Simulation summary

- cubic Zr-Pd-Au-In compound ZrPdAuIn [F-43m, #216], +1% isotropic strain within the (111) plane: vdW-DF-C09 electronic density of states near the Fermi level (within about 0.2 eV) 0.447 states/eV per atom, avg. Fermi velocity v_F 5.729 10⁵ m/s
- cubic Cs2LiNF6 [Fm-3m, #225]: PET-OMat-S (machine-learned potential) (remark: without LO-TO splitting) highest-frequency Γ mode without LO–TO splitting 430 cm-1
- trigonal silver aluminum gallium sulfide Ag3AlGa2S6 [P31m, #157], ordering with P31m symmetry, 67% of pairs unlike: HSE06 median photon energy hν for optical transitions 6.306 eV
- tetragonal ordered ScBiTe0.5Se0.5 [P4mm, #99]: LDA electronic density of states near the Fermi level (within about 0.2 eV) 0.165 states/eV per atom
- monoclinic In2Ga4Te5Se [Cm, #8], -1.5% isotropic strain within the (010) plane: rev-vdW-DF2 volume per atom 31 A^3/atom
- tetragonal Fe-Ga compound Fe5Ga7 [I4mm, #107], fixed Fe5Sn7 cell: GGA-PBEsol net spin moment 0.9 μ_B/atom
- cubic barium thallium oxide BaTlO3 [Pm-3m, #221]: AM05 electronic density of states near the Fermi level (within about 0.2 eV) 0.458 states/eV per atom
- Sc2SnSb [Cmcm]: r²SCAN volume per atom 25 A^3/atom
- monoclinic Fe-Pd-Ni compound Fe2PdNi6 [C2/m, #12]: HSE06 electronic density of states near the Fermi level (within about 0.2 eV) 0.324 states/eV per atom, spin polarization near the Fermi level -31.77 %, largest atomic spin magnetic moment 3.454 μB
- L10 FeNi2Ga: GGA-PBEsol net spin moment 0.8 μ_B/atom [experimental value: FeNi2Ga (orthorhombic martensite): saturation moment per atom = 0.792 μB (5 K)]
- hexagonal Bi2Ge3O9 [P6_3/m, #176], (0001)-plane biaxial strain: +1.5%, cell clamped out of plane: HSE06 theoretical band-gap energy 4.5 eV
- HfZrPt12In2 [I4/mmm]: PET-MAD-S 1.6 (machine-learned potential) volume per atom 16 A^3/atom
- trigonal niobium tungsten molybdenum selenide NbWMoSe6 [P3m1, #156]: GFN1-xTB (tight binding) (remark: doubtful: it relaxed to a cell whose proportions differ from the given one's by over 8%) lowest Γ-point phonon frequency excluding acoustic modes (imaginary reported as negative) 16.29 cm-1
- trigonal MnPbTeO6 [P312, #149]: MS-B86bl (remark: not the ground state) largest atomic spin magnetic moment 2.735 μB
- monoclinic Pd-In compound Pd2In [C2/m, #12]: r2SCAN+SOC formation energy -0.6 eV/atom [experimental value: Pd2In (Pnma): formation enthalpy = -0.6261 eV/atom (powder, 320 K, liquid-tin solution calorimetry)]
- orthorhombic dihafnium silicide (Hf2Si) [Pnma, #62]: GGA-PBEsol formation energy -0.6 eV/atom [experimental value: Hf2Si (I4/mcm): formation enthalpy = -190 kJ/mol (298 K)]